Within GFN1-xTB (tight binding), TaW2MoS8 (P-6m2) is found to have a minimum optical phonon frequency ω_min at the Γ point (imaginary modes negative) of 12.84 1/cm. Experimentally, CoPt (P4/mmm) has a = 2.691, c = 3.684 Å (diffraction). Experimentally, CoPt (phase not stated) has a density of 15.7 g/cm³ (X-ray density). fct CoPt (ferromagnetic (001) sheets with alternating magnetization) was studied in GGA-PBE, where its a-axis length equals 2.712 angstrom, its cell length c equals 3.653 angstrom, its D_calc equals 15.70 g/cm^3 and its ⟨dNN⟩ equals 2.648 angstrom. Experimentally, SiO2 (P42/mnm) has a formation enthalpy of -874.4 kJ/mol (stishovite, 298 K). rutile-type SiO2 was studied in GGA-PBE, where its formation energy per atom equals -2.60 eV/atom. BeZnSeTe (P3m1) (+0.75% equibiaxial strain in (0001)) was studied in PBE+D3(BJ), where its atomic volume equals 22.4 Å^3/atom. Within GGA-PBE, InGaAlP3 (Cm) (-4.5% [010] uniaxial strain, lateral dimensions fixed) is found to have an ε(0) of 12.1. CuAu-I ordered InGaAs2 (P-4m2) (+0.75% biaxial strain in the (001) plane) was studied in vdW-DF-C09, where its atomic volume equals 26.3 Å^3/atom. Within r2SCAN meta-GGA, ordered Hf0.5Zr0.5O2 (R-3m) is found to have a D_calc of 8.541 g/cm^3, a ⟨dNN⟩ of 2.183 angstrom, an a-axis length of 3.580 angstrom, a cell length c of 17.54 angstrom and a mean distance between the zirconium site and the 8 closest atoms of 2.200 angstrom. Within GGA-PBEsol, InAuSb2 (P3m1) is found to have an atomic volume of 30.8 Å^3/atom.